Simulation summary

[optB88-vdW] Ga2NP (R3m), +1% uniaxial strain along [1-100]: density of states within about 0.2 eV of the Fermi level = 0.078 states/eV per atom
[DFT-r2SCAN] LiSnF3 (R3m): energy of formation = -2.72 eV per atom
[SevenNet-0 (machine-learned potential)] Sr3ZnO4 (I-42m): volume = 17.6 Å³ per atom
[DFT-HSE06] CsLuSTe (R3m), on the lattice of CsLaSTe: computed smallest direct gap = 2.658 eV
[PET-OMAD-S (machine-learned potential)] NaAg3ZrSe4 (P-43m), (111) in-plane biaxial strain of +1%: volume = 27.0 Å³ per atom
[DFT-PBEsol] Ru3Cu2Al5 (P4/mmm): bulk modulus = 175 GPa
[RS-DDH] Hf2SnSSe5 (P3m1), uniaxial [11-20] strain of +1.6%: computed smallest direct gap = 1.748 eV
[DFT-PBEsol] BaMn2Bi2 (P-3m1) (remark: not the ground state): volume = 30.5 Å³ per atom
[DFT-HSE06] CoSbTe (P213): computed band gap = 0.86 eV
[DFT-r2SCAN] Mg2Cu (P63/mmc), on the lattice of Mg2Pd: computed band gap = 0.00 eV [measured: unstrained Mg2Cu (Fddd): band gap 0 eV (metallic, no gap)]
[DFT-PBEsol] VRhSb (F-43m), at 7.5 GPa: density of states within about 0.2 eV of the Fermi level = 0.856 states/eV per atom, mean Fermi velocity = 1.775 10⁵ m/s, spin polarisation near the Fermi level = 98.56 %, largest spin moment on one atom = 1.068 μB
[WC] ScNbFe4 (F-43m): density of states within about 0.2 eV of the Fermi level = 0.891 states/eV per atom, spin polarisation near the Fermi level = -11.26 %, largest spin moment on one atom = 1.827 μB
[PET-OMat-S (machine-learned potential)] Ta2V2WCr (P4mm): energy of formation = -0.01 eV per atom
[SevenNet-l3i5 (machine-learned potential)] B4PAsSb2 (I-42m): elastic constant C44 = 93.08 GPa, Poisson's ratio (Hill average) = 0.270, Vickers hardness (empirical estimate) = 11.33 GPa, longitudinal speed of sound in a polycrystal = 6.661 km/s, transverse speed of sound in a polycrystal = 3.740 km/s, elastic Debye temperature = 500.4 K
[HISS+SOC] LaPtCu4 (P-6m2): density of states within about 0.2 eV of the Fermi level = 0.355 states/eV per atom
[sX-LDA] alpha-GeSe, under uniaxial strain of +1% in the [010] direction, other dimensions fixed: computed smallest direct gap = 1.231 eV [measured: unstrained GeSe (Pnma): smallest direct gap 1.15 eV (single crystal, room-temperature absorption)]
[DFT-r2SCAN] Al4P3Sb (Amm2), uniaxial [100] strain of -3.6%: lowest optical phonon at the zone centre (negative if imaginary) = 63.70 cm⁻¹, mean lattice thermal conductivity at 300 K = 37.46 W/(m K), mean lattice thermal conductivity at 300 K with a single isotope of each element = 38.05 W/(m K)
[PBE0] GeSi2 (I-4m2), -1.2% uniaxial strain along [001]: computed smallest direct gap = 1.628 eV
[DFT-r2SCAN] Ta2AlC MAX phase (P6_3/mmc): lowest optical phonon at the zone centre (negative if imaginary) = 65.49 cm⁻¹
[optB88-vdW] RbLi2AsBr6 (R-3): bulk modulus = 17 GPa
[DFT-r2SCAN] MoCu6Al (P4/mmm): density = 8.373 g/cm³, mean distance to the nearest neighbour = 2.535 Å, lattice constant a = 4.229 Å, lattice constant c = 5.590 Å, mean distance from the Cu site to its 12 nearest neighbours = 2.654 Å
[rVV10] La3YTeSe3At4 (Cm): bulk modulus = 25 GPa
[TASK] BaPdO3 (P63/mmc): mean electron mass = 1.31 electron masses
[DFT-PBEsol] ScPtCuIn (F-43m), in the ScPtPdIn lattice (remark: without LO-TO splitting): top optical phonon = 214 cm⁻¹